DFT results

Crystal & Symmetry & System & Method & Bulk elastic modulus [GPa] & lab value \\
\hline
MgHg₃SeTe₃ & Amm2 & - & PET-OMat-S (machine-learned potential) & 35 & - \\
Ba₂Ga & I4/mcm & - & PET-MAD-S 1.6 (machine-learned potential) & 17 & - \\
CaNi₂P₄ & I4/mmm & - & PBEsol & 118 & - \\
Al₂BPAs₂ & P3m1 & - & MACE-MPA-0 (machine-learned potential) & 85 & - \\
arsenopyrite (iron arsenic sulfide) & - & pressurized to 1.5 GPa & r²SCAN & 161 & FeAsS (P21/c): bulk modulus 123 GPa (powder, synchrotron X-ray diffraction in a diamond anvil cell to 28.2 GPa) \\
NaIn₂GaF₆ & Fm-3m & - & PET-MAD-S 1.6 (machine-learned potential) & 53 & - \\
Sc₂MnNbO₇ & Cm & - & PBEsol & 118 & - \\
SrLa₂ZrO₆ & R3 & - & PBEsol & 110 & - \\
Pb₃Sn₂SeTe₄ & R3m & - & PBEsol & 47 & - \\
BaCuGa₃ & I4mm & - & PBEsol & 61 & - \\
Al₃P₂N & I-4m2 & - & PBEsol & 109 & - \\
GeSb₂Se₄ & R-3m & - & LDA & 50 & - \\
MgZn₂Ge₃As₆ & C2 & - & SevenNet-0 (machine-learned potential) & 56 & - \\
TiNb₂C₂ & Immm & - & PBEsol & 216 & - \\
TaW₃Rh₂ & Cmmm & - & PBEsol & 297 & - \\
SnNbGe₂ & Pmc2₁ & - & PET-OMat-S (machine-learned potential) & 94 & - \\